Computed values

formula  space group  case  observed  method  remark  result
TiBr₃  -  atomically thin sheet  -  r2SCAN+rVV10  doubtful: it includes the strain energy of another functional's geometry  formation energy -1.61 eV/atom
Sn4C3Ge  P-4m2  -  -  PBEsol  -  volume 18.6 Å³/atom
GeSi₃O₈  No. 143  ε_biax = +1.2% in the (0001) plane  -  PBEsol  -  volume 16.7 Å³/atom
In₂Ga₂Sb₃P  No. 160  +3% uniaxial deformation along [11-20]  -  PET-OMAD-S (machine-learned potential)  -  volume 29.5 Å³/atom
CoMn₂O₄  No. 227  -  -  RPBE  not the ground state  density of states within about 0.4 eV of the Fermi level 0.525 states/eV per atom; spin polarisation near the Fermi level -97.64 %; largest spin moment on one atom 2.238 μB
HfZrAs4  Pmn21  -  -  PBEsol  -  density of states within about 0.4 eV of the Fermi level 0.171 states/eV per atom
Pd2Si  Fm-3m  +1% biaxial strain in the (001) plane  -  PBE  -  density of states within about 0.2 eV of the Fermi level 0.507 states/eV per atom; mean Fermi velocity 6.296 10⁵ m/s; energy relative to the unstrained cell -1.694 meV/atom; mean in-plane stress, positive in tension 0.021 GPa
CsHgBr3  Pm-3m  -  volume = 38.42 Å³/atom (diffraction)  r²SCAN  -  volume 35.3 Å³/atom
TaNb₂CN₂  No. 187  under biaxial strain of +4.5% in the (0001) plane, other dimensions fixed  -  PBEsol  -  mean distance to the nearest neighbour 2.266 Å; shortest distance from N to its first shell of neighbours 2.256 Å; longest distance from N to its first shell of neighbours 2.328 Å
C49 TiSi₂  -  -  TiSi2 (Fddd): formation enthalpy = -170.9 kJ/mol, or -0.5904 eV/atom (powder, high-temperature calorimetry)  PBE  doubtful: it includes the strain energy of another functional's geometry  formation energy -0.55 eV/atom
W2NbCrN4  P3m1  +2% biaxial strain in the (0001) plane  -  PBEsol  -  calculated band gap 0.00 eV
4H-Ag  No. 194  -  -  PBEsol  without LO-TO splitting  highest zone-center phonon frequency 178 cm-1
L10 NiFe  -  -  Fe0.5Ni0.5 (alloy, Fm-3m): saturation moment per atom = 1.65 μB (magnetisation)  PBEsol  -  net magnetic moment 1.62 μB/atom
SnGeO₂  -  atomically thin sheet, uniaxial strain εxx = -1.2%, x ∥ shortest lattice vector  -  PBE  -  lattice constant a 4.995 Å; lattice constant b 5.468 Å; mean distance to the nearest neighbour 1.992 Å; height between the outermost atoms 2.599 Å; longest distance from Ge to its first shell of neighbours 1.985 Å; transverse strain in the plane -0.247 %
Cs₂HgTiF₆  No. 225  at a pressure of 3 GPa  -  PBEsol  -  calculated smallest direct gap 1.757 eV
TaNbC₂  No. 123  -  -  PBE  -  bulk modulus 313 GPa
Fe2CoNi  P2/m  -  -  MACE-MPA-0 (machine-learned potential)  -  shear modulus (Hill average) 50.61 GPa; Young's modulus (Hill average) 137.2 GPa; Poisson's ratio (Hill average) 0.355; longitudinal speed of sound in a polycrystal 5.211 km/s; transverse speed of sound in a polycrystal 2.469 km/s; elastic Debye temperature 366.8 K
InAlO₃  No. 167  -  -  LDA  -  volume 9.7 Å³/atom
PbSi₂Ge₃  No. 21  ε_biax = +1.5% in the (010) plane  -  PBEsol  -  density of states within about 0.4 eV of the Fermi level 0.093 states/eV per atom
SnGeO₄  No. 14  -  -  PBE  -  shortest distance from Sn to its first shell of neighbours 2.060 Å; longest distance from Sn to its first shell of neighbours 2.098 Å
La₂Mn₃AuSi₄  No. 115  ε_biax = +1.5% in the (001) plane  -  PET-OMat-S (machine-learned potential)  -  energy relative to the unstrained cell 4.024 meV/atom; mean in-plane stress, positive in tension 2.013 GPa
BaRhAgAs₂  No. 119  under biaxial strain of +3% in the (001) plane, other dimensions fixed  -  SevenNet-l3i5 (machine-learned potential)  -  energy relative to the unstrained cell 18.11 meV/atom; mean in-plane stress, positive in tension 4.021 GPa
ScY₂AlO₆  No. 187  -  -  MACE-MPA-0+D3(BJ) (machine-learned potential)  -  volume 12.7 Å³/atom
KEuAu2Al2  Cm  -  -  PBE  doubtful  density of states within about 0.2 eV of the Fermi level 0.706 states/eV per atom; spin polarisation near the Fermi level 42.48 %
CdHg₂Se₃  No. 8  -  -  Stillinger-Weber (force field)  without LO-TO splitting  highest zone-center phonon frequency 241 cm-1
Ca2AuN  Fm-3m  at 2.5 GPa  -  PBEsol  doubtful: the gap is so narrow that the bands may be inverted  mean electron effective mass 0.13 m_e
BiVS4  P2/m  +0.75% uniaxial strain along [010]  -  PBE+D3(BJ)  -  lattice constant a 5.255 Å; lattice constant b 3.532 Å; lattice constant c 6.569 Å; density 5.295 g/cm³; mean distance to the nearest neighbour 2.420 Å; shortest distance from Bi to its first shell of neighbours 2.719 Å
WMoO₆  No. 99  ε_biax = -1% in the (001) plane  -  PET-MAD-S 1.6 (machine-learned potential)  -  energy relative to the unstrained cell 3.146 meV/atom; mean in-plane stress, positive in tension -3.551 GPa
gamma-CuI  No. 216  ε_biax = -1% in the (111) plane  unstrained CuI (F-43m): volume = 29.08 Å³/atom (diffraction)  PBE  -  volume 28.2 Å³/atom
Ta2Co3Ge  P63/mmc  -  -  PBE  -  formation energy -0.34 eV/atom
Bi₂InGaO₆  No. 187  -  -  GW (G0W0@PBE)  -  calculated smallest direct gap 2.723 eV
wurtzite GaP  P63mc  -  GaP (F-43m): shear modulus = 56.5 GPa, Young's modulus = 140 GPa  MACE-MPA-0 (machine-learned potential)  -  shear modulus (Hill average) 42.13 GPa; Young's modulus (Hill average) 107.7 GPa; elastic constant C11 134.2 GPa; elastic constant C12 55.73 GPa; elastic constant C13 41.74 GPa; elastic constant C33 186.4 GPa